DFT results

Within LDA, PuGa [No. 123] (remark: not the ground state) is found to have an average volume per atom of 18.6 Å³/atom. Within PET-OMat-S (machine-learned potential), Ca3ZnO [No. 221] is found to have a bulk modulus B of 45 GPa. MoWSi2C4 [P3m1] was studied in WC, where its density of states N(E) averaged over approximately EF ± 0.2 eV equals 0.455 states/eV per atom. Within HSE06, AgPtB [No. 164] (uniaxial [11-20] strain of -3%, laterally clamped) is found to have a calculated Eg of 0.00 eV. Ca2PbCl6 [P-31m] (P-31m order with 33% unlike pairs) was studied in rev-vdW-DF2, where its average volume per atom equals 28.6 Å³/atom. Within HSE06, Ga3BiTe2 [No. 139] is found to have a density of states N(E) averaged over approximately EF ± 0.2 eV of 0.315 states/eV per atom. In3Te [No. 44] was studied in vdW-DF3-opt2, where its calculated Eg equals 0.00 eV. Within PBEsol+D3(BJ), La2GeBr2 [No. 164] (+1.12% shear deformation between [1-100] and [11-20]) (remark: doubtful: the gap is so narrow that the bands may be inverted) is found to have a conduction-band effective mass of 0.25 m0. Within HSE06, Co6LiZnGa4 [No. 139] is found to have an average volume per atom of 11.3 Å³/atom. Within GW (G0W0@r²SCAN), S2I [No. 12] is found to have a calculated minimum direct band gap of 1.675 eV. Within r2SCAN, V2FeIr9 [P4/mmm] (remark: not the ground state) is found to have an average volume per atom of 13.8 Å³/atom. MgAg2GeTe4 [No. 40] was studied in HSE06, where its calculated Eg equals 0.83 eV. Within PET-OMat-S (machine-learned potential), MnGe4Se5 [No. 79] (remark: not the ground state) is found to have a heat of formation of -0.24 eV atom⁻¹. SrMnAlIn2 [No. 123] was studied in PET-OMat-S (machine-learned potential) (remark: not the ground state; without LO-TO splitting), where its maximum zone-center phonon frequency (no LO-TO splitting) equals 405 cm-1. La2Ni3MnSi4 [No. 115] was studied in r2SCAN, where its shear sound speed (polycrystalline) equals 3.221 km/s and its Debye temperature from elastic constants equals 417.8 K. Within PBEsol, Mo6SnPb [Pm-3] (-1.5% biaxial strain in the (001) plane) is found to have a density of states N(E) averaged over approximately EF ± 0.2 eV of 0.582 states/eV per atom, an E(ε) − E(0) of 11.02 meV atom⁻¹ and a ⟨σ∥⟩ (tension positive) of -7.277 GPa. Sc4Pt3Zn [No. 123] was studied in MACE-MPA-0 (machine-learned potential), where its lowest Γ-point phonon frequency excluding acoustic modes (imaginary reported as negative) equals 52.61 cm-1. LuBiO2 [No. 166] (uniaxially strained by +0.75% along [0001]) was studied in PBEsol, where its average volume per atom equals 17.4 Å³/atom. Fe2IrZn [No. 65] (parallel spin configuration) was studied in rMS-RPBEl, where its average volume per atom equals 12.9 Å³/atom. In the lab, BaTiO3 (Pm-3m) at ambient pressure shows a volume of 13.61 Å³/atom (diffraction). cubic barium metatitanate (at p = 16 GPa) was studied in PBEsol, where its average volume per atom equals 11.7 Å³/atom. AsNi2GaO6 [No. 146] (at the lattice parameters of SbNi2GaO6) was studied in evGW0@r²SCAN, where its calculated Eg equals 2.35 eV. Zr4FeCo [No. 97] was studied in MVS, where its spectral reflectance at 589 nm equals 61.11 %, its 589 nm refractive index equals 3.228, its imaginary part of the refractive index at 589 nm equals 3.915, its 193 nm refractive index equals 1.070 and its imaginary part of the refractive index at 193 nm equals 2.331. TaPd2Au [No. 139] (at the lattice parameters of TaPd2Cu) was studied in r2SCAN, where its calculated Eg equals 0.00 eV. MnCoNbSi2 [No. 119] was studied in LDA (remark: not the ground state; doubtful), where its elastic modulus C44 equals 94.84 GPa, its spin-orbit-induced magnetic anisotropy energy (positive for an easy axis) equals 0.018 meV atom⁻¹, its Ku equals 0.233 MJ/m³, its orbital moment m_orb of the most strongly magnetic element equals 0.027 μB, its Poisson's ratio from the Hill-averaged bulk and shear moduli equals 0.351 and its vL (polycrystal) equals 6.803 km/s.